Computed values

crystal	space group	case	theory	remark	calculated Eg [eV]	measured
chalcopyrite-type zinc germanium diphosphide	-	-	revTPSS	-	1.2	band gap = 2.0 eV (single crystal, absorption edge and electroreflectance)
vacancy-ordered double perovskite rubidium hexabromostannate(IV)	Fm-3m, #225	-	DFT (LDA)	-	0.8	-
neodymium gallium oxide	Pnma, #62	-	DFT (PBE)	4f levels left out	3.4	band gap = 3.8 eV (single crystal)
K3GdF6	P21/c	-	r²SCANh	-	7.8	-
Ti3O5(OH)2	C2/m	on the r2SCAN+rVV10 structure	an optimally tuned hybrid	-	5.7	Ti3O5(OH)2 (layered trititanate, C2/m): band gap = 3.65 eV (nanostructure, UV-vis diffuse reflectance)
gadolinium ferroborate	R32, #155	-	DFT (r2SCAN)	-	1.9	-
LaRhO3	Pnma	on the r2SCAN structure	CAM-B3LYP	-	5.4	band gap = 1.6 eV (perovskite, approximate value)
plumbous oxide	P4/nmm, #129	-	r²SCAN+rVV10, corrected for spin-orbit coupling	-	1.4	band gap = 1.8 eV (tetragonal alpha-PbO (litharge), single crystal, reflectivity)
K2S	Fm-3m	on the r2SCAN+rVV10 structure	r²SCANh	-	3.4	-
Al1 Be1 H1 O5 Si1	P2_1/c, #14	-	HSEsol	-	7.5	-
hessite (disilver telluride)	-	-	r²SCANh	-	0.2	band gap = 0.06 eV
tin niobate	C2/c, #15	geometry: r2SCAN	r²SCAN with its own U and V	-	2.8	optical gap = 2.3 eV (powder, diffuse reflectance)
antifluorite dilithium oxide	-	geometry: r2SCAN	r²SCANh	-	6.6	optical gap = 6.6 eV (optical absorption)
orthorhombic LuFeO3	-	-	hybrid DFT (HSE06)	-	3.7	optical gap = 2.06 eV (taking the gap as direct, at an unstated temperature, from a Tauc plot of absorbance, on a powder)
K1 O6 Te2 Y1	Pnma, #62	-	DFT (r2SCAN)	-	3.4	-
sodium magnesium trifluoride	Pnma, #62	-	PBE0	-	10.0	-
antimony telluride iodide	C2/m, #12	-	SCAN	-	0.9	SbTeI (phase not stated): optical gap = 1.25 eV (along c, light polarised E parallel to c)
stibnite-type bismuth trisulfide	-	geometry from r2SCAN plus rVV10 nonlocal correlation	r²SCANh	-	2.1	band gap = 1.3 eV (orthorhombic)
CuAlTe2	I-42d	-	AM05	-	1.2	band gap = 2.18 eV (single crystal, 80 K, absorption edge from transmission and reflection)
zinc-blende BeSe	F-43m	on the r2SCAN structure	QSGW with the vertex	-	4.4	band gap = 4.3 eV (adamantine, 300 K)
alpha-gallium(III) fluoride	-	-	B3LYP	-	7.4	band gap = 9.8 eV
monoclinic gallium monotelluride	-	-	revPBE	it relaxed far from the starting structure	1.5	band gap = 1.8 eV (layered, 0 K)
Ta3N5	Cmcm	-	DFT (PBEsol)	-	1.1	-
MgTa2O6	P42/mnm	-	HSE06+D3	-	4.5	band gap = 4.28 eV (absorption edge in optical transmission)
bismuth orthotantalate	Pnna, #52	geometry: r2SCAN	G0W0@HSE06	-	5.0	BiTaO4 (phase not stated): band gap = 2.6 eV
Au1 I3 Rb1	C2/m, #12	geometry from r2SCAN plus rVV10 nonlocal correlation	hybrid DFT (HSE06)	-	0.9	band gap = 1.11 eV (distorted double perovskite, monoclinic, powder absorption spectroscopy)
Nb1 O6 Sr2 Yb1	P2_1/c, #14	-	BLYP	-	0.0	-
cubic BaF2	Fm-3m	-	r²SCANh	-	8.4	band gap = 10.5 eV
CaWO4	I41/a	on the r2SCAN structure	QSGW	-	7.7	-
Ba4 Ga4 Se12 Sn1	P-42_1c, #114	geometry from r2SCAN plus rVV10 nonlocal correlation	HISS	-	2.8	band gap = 2.16 eV (tetragonal)
rock salt calcium monotelluride	-	geometry from r2SCAN plus rVV10 nonlocal correlation	r²SCAN with spin-orbit coupling	-	1.6	optical gap = 4.1 eV
rhombohedral chromic bromide	-	-	HSE06+D3	D3 may have made this false	3.0	optical gap = 1.68 eV (4.2 K, optical absorption)